Simulation summary

ScNi<sub>2</sub>Al in Fm-3m / r2SCAN meta-GGA / lattice parameter a: 6.007 Å / density ρ: 5.801 g/cm3 / mean nearest-neighbour distance: 2.601 Å / minimum distance between any two atoms: 2.601 Å [measured: a = 5.99 Å (MnCu2Al type)]
TiV<sub>2</sub>MoN<sub>4</sub> in P3m1 / r2SCAN meta-GGA / lattice parameter a: 2.808 Å / unit-cell edge length c: 10.78 Å
MgHf<sub>12</sub>In<sub>3</sub> in P4/mmm / r2SCAN meta-GGA / lattice parameter a: 4.416 Å / unit-cell edge length c: 17.66 Å
BaPtPd<sub>2</sub> in C2/m / r2SCAN meta-GGA / lattice parameter a: 9.777 Å / b lattice parameter: 5.645 Å / unit-cell edge length c: 9.465 Å
IrPtTe<sub>6</sub> in R-3 / r2SCAN meta-GGA / lattice parameter a: 6.606 Å / unit-cell edge length c: 16.29 Å / density ρ: 9.330 g/cm3 / mean nearest-neighbour distance: 2.665 Å / minimum distance between any two atoms: 2.659 Å
β-GaS in P6<sub>3</sub>/mmc, Sb at the Ga position (Sb<sub>Ga</sub>), 1-in-16 replacement / r2SCAN+rVV10 / lattice parameter a: 3.593 Å / unit-cell edge length c: 15.78 Å / average distance from the dopant site to its 4 nearest neighbors: 2.662 Å / relative change in volume per atom: 2.421 %
LN-type ZnTiO<sub>3</sub>, Mn at the Ti position (Mn<sub>Ti</sub>), 1-in-8 replacement / HSE06 hybrid DFT / lattice parameter a: 5.069 Å / unit-cell edge length c: 13.64 Å / average distance from the dopant site to its 3 nearest neighbors: 1.854 Å / relative change in volume per atom: -1.069 %
TiAl3-type VPd<sub>3</sub> / r2SCAN meta-GGA / lattice parameter a: 3.855 Å / unit-cell edge length c: 7.785 Å [measured: a = 3.847, c = 7.753 Å (D022)]
fergusonite LuNbO<sub>4</sub> in C2/c, P at the O position (P<sub>O</sub>) (4-fold site), P doping level: 12.5% / HSE06 hybrid DFT / lattice parameter a: 7.409 Å / b lattice parameter: 11.51 Å / unit-cell edge length c: 5.230 Å / average distance from the impurity site to its closest neighbour: 2.508 Å / relative change in volume per atom: 12.36 %
Mo<sub>4</sub>InGeC<sub>2</sub> in P-6m2, N at the C position (N<sub>C</sub>), 1-in-8 replacement / r2SCAN meta-GGA / lattice parameter a: 3.142 Å / unit-cell edge length c: 13.07 Å / average distance from the dopant site to its 6 nearest neighbors: 2.119 Å / relative change in volume per atom: 0.076 %
Sc<sub>3</sub>In<sub>2</sub>AlN<sub>6</sub> in P-3m1, P at the N position (P<sub>N</sub>) (site 3 of 3), 1-in-18 replacement / r2SCAN meta-GGA / lattice parameter a: 3.242 Å / unit-cell edge length c: 15.56 Å / average distance from the dopant site to its 6 nearest neighbors: 2.461 Å / relative change in volume per atom: 4.077 %
Heusler YCu<sub>2</sub>In / r2SCAN meta-GGA / lattice parameter a: 6.595 Å / density ρ: 7.661 g/cm3 / mean nearest-neighbour distance: 2.856 Å / minimum distance between any two atoms: 2.856 Å [measured: a = 6.601 Å (diffraction)]
Cd<sub>5</sub>SSe<sub>4</sub> in I-4m2 / r2SCAN meta-GGA / lattice parameter a: 4.302 Å / unit-cell edge length c: 30.38 Å
A15 Mo<sub>3</sub>Si, Hf at the Mo position (Hf<sub>Mo</sub>), Hf doping level: 4.17% / r2SCAN meta-GGA / lattice parameter a: 4.900 Å / average distance from the dopant site to its 14 nearest neighbors: 2.868 Å / relative change in volume per atom: 0.942 %
Hf<sub>5</sub>In in P4/mmm / r2SCAN meta-GGA / lattice parameter a: 3.139 Å / unit-cell edge length c: 13.55 Å
monoclinic double perovskite Sr<sub>2</sub>InNbO<sub>6</sub> / r2SCAN meta-GGA / lattice parameter a: 5.734 Å / b lattice parameter: 5.769 Å / unit-cell edge length c: 9.932 Å [measured: a = 5.735, b = 5.742 Å (neutron powder diffraction, on the paper's own axes)]
Zr<sub>2</sub>NiZn<sub>3</sub> in P6<sub>3</sub>/mmc / r2SCAN meta-GGA / lattice parameter a: 5.121 Å / unit-cell edge length c: 8.269 Å / density ρ: 7.734 g/cm3 / mean nearest-neighbour distance: 2.656 Å / minimum distance between any two atoms: 2.534 Å
Fe<sub>3</sub>Al in Fm-3m / r2SCAN meta-GGA / lattice parameter a: 5.788 Å [measured: a = 5.78 Å (DO3, given for 25-35 at.% Al)]
TaSnS2Se2 in P-1 / r2SCAN+D3(BJ) / lattice parameter a: 3.578 Å / b lattice parameter: 6.623 Å / unit-cell edge length c: 7.005 Å / density ρ: 6.086 g/cm3 / mean nearest-neighbour distance: 2.550 Å / average distance from Ta to its 6 nearest neighbors: 2.519 Å
AgSnAsTe<sub>3</sub> in P2<sub>1</sub>/m, Si at the As position (Si<sub>As</sub>), Si doping level: 25% / r2SCAN meta-GGA / lattice parameter a: 8.760 Å / b lattice parameter: 4.145 Å / unit-cell edge length c: 9.860 Å / average distance from the dopant site to its 6 nearest neighbors: 2.970 Å / relative change in volume per atom: -1.189 %
Ba<sub>5</sub>Ga<sub>5</sub>Si in P-6m2 / r2SCAN meta-GGA / lattice parameter a: 5.921 Å / unit-cell edge length c: 10.84 Å
Cu<sub>2</sub>CdGeS<sub>3</sub>Te in Cm / r2SCAN meta-GGA / lattice parameter a: 8.034 Å / b lattice parameter: 7.993 Å / unit-cell edge length c: 6.672 Å
Ta2RhAl3 in P63/mmc / r2SCAN meta-GGA / lattice parameter a: 5.147 Å / unit-cell edge length c: 7.956 Å
Ti3Cu4Al2 in P-3m1, Ga substituting for Al, 1 in 8 / r2SCAN meta-GGA / lattice parameter a: 4.262 Å / unit-cell edge length c: 7.950 Å / average distance from the dopant site to its 14 nearest neighbors: 2.795 Å / relative change in volume per atom: -0.131 %